Computed values

Task: estimate the SevenNet-0 (machine-learned potential) result for monoclinic Pd3Pb4 (C2/m, No. 12).
Answer: energy of formation -0.2 eV per atom

Task: estimate the HSE06 result for tetragonal Co5AlCu (I4mm, No. 107) (-0.8% isotropic strain within the (001) plane) (remark: doubtful: the run may have ended in a false, metastable or unconverged electronic or spin state).
Answer: density of states within about 0.2 eV of the Fermi level 0.269 states/eV per atom, spin polarisation near the Fermi level -19.73 %, largest spin moment on one atom 2.062 μB, energy relative to the unstrained cell 0.993 meV/atom and mean in-plane stress, positive in tension -1.542 GPa

Task: estimate the PET-OMAD-S (machine-learned potential) result for Pd4Ag (R-3m) (+2% uniaxial strain along [11-20], other dimensions held).
Answer: energy relative to the unstrained cell 4.085 meV/atom and uniaxial stress, positive in tension 4.181 GPa

Q: What does PBEsol give for CaTi2O4-type MgAl2O4 (+1.2% isotropic strain within the (001) plane)?
A: The volume is 9 Å³ per atom.
Experimentally, unstrained MgAl2O4 (Fd-3m) has a volume of 9.45 Å³/atom (diffraction).